[PBEsol] monoclinic ordered Si₀.₅Ge₀.₅ in No. 8, +2.4% uniaxial strain along [010]: calculated band gap = 0.22 eV; vs experiment: Si0.5Ge0.5 (alloy, amorphous): optical gap = 1.43 eV (film, hydrogenated a-Si,Ge:H, about 50 at.% Ge, magnetron sputtered, Tauc plot)
[GW (G0W0@PBE)] B1 sodium fluoride, +2% biaxial strain in the (001) plane: calculated band gap = 10.66 eV; vs experiment: unstrained NaF (NaCl structure, Fm-3m): band gap = 11.6 eV
[PBEsol] orthorhombic chromium tantalate (CrTaO₄) in No. 65, -2% biaxial strain in the (001) plane: calculated band gap = 0.00 eV; vs experiment: unstrained CrTaO4 (alloy, P42/mnm): band gap = 2.82 eV (UV-vis diffuse reflectance)
[PBE] trigonal Mg₄As₂O₉ in No. 147, at 6 GPa: calculated band gap = 1.73 eV
[GW (G0W0@PBEsol)] trigonal ordered WS₀.₅Se₁.₅ in No. 156, +1.5% uniaxial strain along [1-100], other dimensions held: calculated band gap = 1.22 eV
[HSE06] monoclinic TaNbO₅ in No. 6: calculated band gap = 3.15 eV
[mBJ] tetragonal lead nickel tungstate (Pb₂NiWO₆) in No. 87: calculated band gap = 3.08 eV
[HSE06@PBE] orthorhombic ordered Ga₀.₂Al₀.₈As in No. 44, +1% uniaxial strain along [001], other dimensions held: calculated band gap = 2.02 eV